[BEEF-vdW] CsCl-type TlI (space group Pm-3m, no. 221) (remark: too near zero to be told from an imaginary frequency): frequency of the q = 0 transverse optical mode = 19.8 cm⁻¹; vs experimental value: zone-centre TO phonon = 52 cm⁻¹ (CsCl type)
[r2SCANh] Mn2Ta (space group P63/mmc, no. 194): local spin moment on Ta = 0.07 μB, local spin moment on Mn = 3.56 μB
[HSE06 with spin-orbit coupling] TlCl (space group Pm-3m), on the r2SCAN+rVV10 structure: calculated band gap = 2.21 eV; vs experimental value: band gap = 3.2 eV (cubic)
[r2SCAN+D3] YNi2B2C (space group I4/mmm): E_f = -0.57 eV/atom
[vdW-DF-cx] h-MnLuO3 (space group P63cm, no. 185): C33 = 355 GPa, C44 = 94.7 GPa, C66 = 53.1 GPa
[B3LYP] monticellite (MgCaSiO4) (space group Pnma, no. 62): calculated Eg (direct) = 6.78 eV
[vdW-DF3-opt2] monoclinic NiNaO2: incompressibility = 121 GPa; vs experimental value: bulk modulus = 119.6 GPa (monoclinic Jahn-Teller distorted layered, 290 K, high-pressure neutron powder diffraction)
[r2SCAN+rVV10 with independent particles and HSE06's gap, where absorption reaches 1 per μm] Rb4GeP4S12 (space group C2/c, no. 15), at the r2SCAN+rVV10 geometry: calculated optical (excitonic) gap = 3.32 eV; vs experimental value: Rb4GeP4S12 (monoclinic): band gap = 3.0 eV
[optB88-vdW] coloradoite (HgTe): a = 6.631 angstrom; vs experimental value: a = 6.46 Å (sphalerite, 298 K)
[HSE06] KTP-type TlTiO5P (remark: of the electrons alone, at long wavelengths): refr. index = 1.96, linear birefringence = 0.0563
[PBE] hexagonal ReB2: C33 = 1020 GPa, C44 = 262 GPa, C66 = 240 GPa; vs experimental value: C33 = 1023 GPa (hexagonal ReB2 type, 295 K, resonant ultrasound spectroscopy), C44 = 269 GPa (hexagonal ReB2 type, 295 K, resonant ultrasound spectroscopy), C66 = 241 GPa (hexagonal ReB2 type, 295 K, resonant ultrasound spectroscopy)
[PBE+D3] 6H-perovskite MgBa3Sb2O9: a = 5.863 angstrom, cell parameter along the c axis = 14.511 angstrom; vs experimental value: a = 5.844, c = 14.409 Å (diffraction)
[RPBE] huanzalaite (WMgO4) (remark: of the electrons alone, at long wavelengths): refr. index = 2.06, linear birefringence = 0.227; vs experimental value: refractive index = 2.016 (at 1064 nm, middle principal value, prisms)
[revTPSS, Reuss's bound, as under hydrostatic pressure] FeBaSi4O10 (space group P4/ncc, no. 130): incompressibility = 78 GPa; vs experimental value: bulk modulus = 62 GPa (gillespite I (tetragonal), single crystal, isothermal, static compression)
[HSE06+D3] hexagonal La2O2S: E_f = -3.42 eV/atom; vs experimental value: formation enthalpy = -1724 kJ/mol, or -3.573 eV/atom (powder, average of compiled experimental values)
[PBE] Ba2EuSbO6 (space group Fm-3m): a = 8.591 angstrom; vs experimental value: a = 8.489 Å (diffraction)
[PBE+D3] monazite-type SrSeO4: a = 6.900 angstrom, cell length b = 7.386 angstrom, cell parameter along the c axis = 8.692 angstrom, angle β between lattice vectors a and c = 126.98 degrees; vs experimental value: b = 7.34 Å (single crystal, single-crystal X-ray diffraction, on the paper's own axes)
[HSE06] dwornikite (NiSO4·H2O): calculated band gap = 5.60 eV
[rev-vdW-DF2] heazlewoodite (Ni3S2): local spin moment on Ni = 0.00 μB
[r2SCANh] half-Heusler CoHfSb: atomic volume = 18.1 Å3/atom
[r2SCANh] Th2Cu3K3S7 (space group Cmcm, no. 63): a = 4.063 angstrom, cell length b = 14.163 angstrom, cell parameter along the c axis = 24.705 angstrom
[r2SCAN+rVV10] rock-salt KBr (space group Fm-3m): static dielectric constant = 4.5; vs experimental value: static permittivity = 4.81
[PBEsol] NH4Cl (space group P-43m): E_f = -0.70 eV/atom; vs experimental value: NH4Cl (sal ammoniac, Pm-3m): formation enthalpy = -0.5431 eV/atom
[optB88-vdW] bixbyite-type Tm2S3: atomic volume = 24.4 Å3/atom; vs experimental value: volume = 24.35 Å³/atom (diffraction)